| Formula | Space group | Case | Functional | Remark | Result | experiment |
|---|---|---|---|---|---|---|
| AlAg$_2$Au$_2$ | I4/mmm | in the Pd$_2$Ag$_2$Al lattice | PBEsol | - | ρλ product along [001] 11.23 10⁻¹⁶ Ω m² | - |
| Al$_4$AsSb$_3$ | R3m | - | HSE06 | - | CBM effective mass 0.14 m0 | - |
| MnCa$_2$N$_2$ | C2/m | - | r2SCAN | not the ground state; doubtful: the cell isn't fully relaxed | volume 15.5 Å³/atom | - |
| NiRhLa | Imma | - | PBEsol | without LO-TO splitting | highest optical phonon frequency at Γ 251 cm^-1 | - |
| BeHF | I212121 | - | optPBE-vdW | - | highest zone-center phonon frequency of the computed cell 2018 cm^-1; formation energy referenced to the I$\bar{4}$2d phases of BeH$_2$ and BeF$_2$ 42.21 meV atom⁻¹ | - |
| SnGaZn$_5$ | P4/mmm | - | OFR2 | - | volume 17.3 Å³/atom | - |
| Pd$_2$Nb$_5$Hf | Immm | under biaxial strain of -1% in the (100) plane | PBEsol | - | near-Fermi-level density of states (DOS, window half-width ≈ 0.2 eV) 0.993 states/eV per atom; total energy per atom referenced to zero strain 1.241 meV atom⁻¹; mean biaxial stress (tension positive) -1.343 GPa | - |
| CaIn2Sn2 | P-3m1 | - | r2SCAN | - | room-temperature resistivity 57.5 μΩ-cm | - |
| GeBi$_2$Te$_4$ | R$\bar{3}$m | - | SCAN+rVV10 | - | volume 31.9 Å³/atom | volume 29.61 Å³/atom (diffraction) |
| Cs2SrCdCl6 | Fm-3m | - | r²SCAN+D4 | doubtful | hole eff. mass (directional harmonic avg.) 1.850 m0 | - |
| Ga$_4$InAgTe$_3$SSe$_4$ | Cm | - | GW (G₀W₀@r²SCAN) | - | theoretical bandgap energy 1.54 eV | - |
| AgNCO | Cmcm | -2% biaxial strain in the (100) plane | M11-L | - | theoretical E$_g$^dir 2.991 eV | - |
| Cr2Mn3Al | P4/mmm | at 5 GPa | r2SCAN | - | volume change -1.893 % | - |
| RbCs$_3$As$_4$H$_4$ | P1 | at a pressure of 3 GPa | TASK | - | theoretical bandgap energy 1.48 eV | - |
| Hf3Zr5Al4 | Cm | - | r2SCAN | - | formation energy from the elements -0.25 eV atom⁻¹ | - |
| NbTiZr$_2$Ge$_2$ | P$\bar{4}$m2 | - | r2SCAN | - | near-Fermi-level density of states (DOS, window half-width ≈ 0.2 eV) 0.555 states/eV per atom; Drude plasma energy ħω_p averaged over directions 3.498 eV; in-plane Drude plasma frequency 3.817 eV; unscreened plasma frequency along c 2.751 eV; ρ$_{0λ}$ averaged over transport directions 16.45 10⁻¹⁶ Ω m²; resistivity–mean free path product in the basal plane 14.25 10⁻¹⁶ Ω m² | - |
| VMoSi2C4 | P3m1 | - | r2SCAN | - | formation energy from the elements -0.02 eV atom⁻¹ | - |
| rhombohedral AlLaO$_3$ | - | under biaxial strain of -1.5% in the (0001) plane | SG4 | - | total energy per atom referenced to zero strain 7.177 meV atom⁻¹; mean biaxial stress (tension positive) -6.954 GPa | - |
| Sc4Zr2Bi2ON | I4/mmm | - | LDA | - | near-Fermi-level density of states (DOS, window half-width ≈ 0.2 eV) 0.848 states/eV per atom | - |
| ReCs$_3$O$_4$ | I$\bar{4}$2m | - | PBEsol | - | formation energy from the elements -1.67 eV atom⁻¹ | - |
| Ni$_2$FeMn$_3$ | P4/mmm | - | PBEsol+DMFT | - | theoretical bandgap energy 0.00 eV | - |
| Cu$_7$Ge | Fm$\bar{3}$m | - | PBEsol | - | volume 11.7 Å³/atom | - |
| Mg2SSe | I-42d | - | PBEsol | - | formation energy from the elements -1.31 eV atom⁻¹ | - |
| Mg$_4$SSe$_2$Te | Pmm2 | - | LDA | - | CBM effective mass 0.22 m0 | - |
| PtPbS$_3$Te | P3m1 | - | rVV10 | - | formation energy from the elements -0.24 eV atom⁻¹ | - |
| Pt$_2$HfSi$_2$ | I4/mmm | - | LDA | - | volume 15.5 Å³/atom | - |
| Cd$_6$SSe$_5$ | P3m1 | - | HISS | - | theoretical E$_g$^dir 1.967 eV | - |
| Al$_3$GaN$_2$P$_2$ | Pm | uniaxial strain ε = +1.5% along [001] | GW (G₀W₀@HSE06) | - | theoretical bandgap energy 1.96 eV | - |
| EuMg$_2$As$_2$ | P$\bar{3}$m1 | - | PBEsol+D3(BJ)+U | - | magnetization M 1.40 μB per atom | - |
| GaAg$_2$BSSe$_3$ | P1 | +2% biaxial strain in (001), no Poisson relaxation | r2SCAN | - | low-frequency dielectric constant 11.2 | - |
| Fr2Li2Hg2Te3Se | C2 | - | r²SCAN+D3(BJ) | doubtful | average electronic part of the relative permittivity 6.476; orientationally averaged refractive index in the long-wavelength limit 2.545 | - |
| SnAu$_4$Sb | P4mm | - | r2SCAN | doubtful: it relaxed to a cell whose proportions differ from the given one's by over 8% | ρλ product along [001] 14.40 10⁻¹⁶ Ω m² | - |